| Formula | Symmetry | Case | experiment | Functional | Remark | Result |
|---|---|---|---|---|---|---|
| Ca2SeH2 | I4/mmm | keeping the Sr2SeH2 lattice | - | DFT (PBEsol) | - | lowest zone-centre optic mode frequency (negative when imaginary) 40.43 cm⁻¹; ε_∞ (isotropic average) 5.588; mean long-wavelength refractive index 2.364; birefringence Δn (n_e − n_o) -0.002 |
| SnBaTeO6 | P-6c2 | - | - | vdW-DF2 | - | lowest zone-centre optic mode frequency (negative when imaginary) 48.85 cm⁻¹ |
| AlPtSc | P-62m | - | - | PET-MAD-S 1.6 (machine-learned potential) | - | lowest zone-centre optic mode frequency (negative when imaginary) 95.64 cm⁻¹ |
| NiCoSrBaO6 | F-43m | - | - | HSE06 hybrid DFT | doubtful | lowest zone-centre optic mode frequency (negative when imaginary) -217.4 cm⁻¹ |
| CuAlCl4 | I-4 | - | - | DFT (PBEsol) | - | lowest zone-centre optic mode frequency (negative when imaginary) 56.41 cm⁻¹; ε_∞ (isotropic average) 3.095; mean long-wavelength refractive index 1.759; birefringence Δn (n_e − n_o) 0.044 |
| wurtzite AlN | P63mc | - | thermal conductivity = 285 W/(m K) (295 K), thermal conductivity = 2.5 W/(cm K) (single crystal, 300 K, grown by sublimation) | DFT (PBEsol) | - | lowest zone-centre optic mode frequency (negative when imaginary) 235.4 cm⁻¹; direction-averaged lattice contribution to the thermal conductivity at 300 K 316.9 W/m-K; lattice thermal conductivity perpendicular to the c axis at 300 K 326.6 W/m-K; lattice thermal conductivity κ_L along c at 300 K 297.7 W/m-K; isotropic average of the lattice thermal conductivity tensor at 300 K in the absence of isotopic disorder 317.3 W/m-K |
| stannite SnCdCu2Se4 | I-42m | - | - | vdW-DF-cx | - | lowest zone-centre optic mode frequency (negative when imaginary) 39.77 cm⁻¹ |
| FeInLa2O6 | R-3 | - | - | SevenNet-0+D3(BJ) (machine-learned potential) | not the ground state | lowest zone-centre optic mode frequency (negative when imaginary) 33.33 cm⁻¹ |
| TiPtNiZn | I-4m2 | -2.25% uniaxial strain along [100] | - | r2SCAN meta-GGA | - | lowest zone-centre optic mode frequency (negative when imaginary) 140.9 cm⁻¹ |
| CrY2N | R-3m | (0001) biaxial strain, ε = +1.5% | - | r2SCAN meta-GGA | - | lowest zone-centre optic mode frequency (negative when imaginary) 75.29 cm⁻¹ |
| ScZrZn2 | P4/mmm | - | - | HSE06 hybrid DFT | - | lowest zone-centre optic mode frequency (negative when imaginary) 140.6 cm⁻¹ |
| Pt2CaSiGe | I4mm | - | - | DFT (PBEsol) | - | lowest zone-centre optic mode frequency (negative when imaginary) 61.38 cm⁻¹ |